LiBrO4·3H2O (P63mc): theory against experiment

### Volume
| source | value | notes |
|---|---|---|
| r2SCAN+D4 | 9.28 Å³/atom | calculated |
| r2SCAN+rVV10 | 9.13 Å³/atom | calculated |
| experiment | 9.84 Å³/atom | 296 K, diffraction |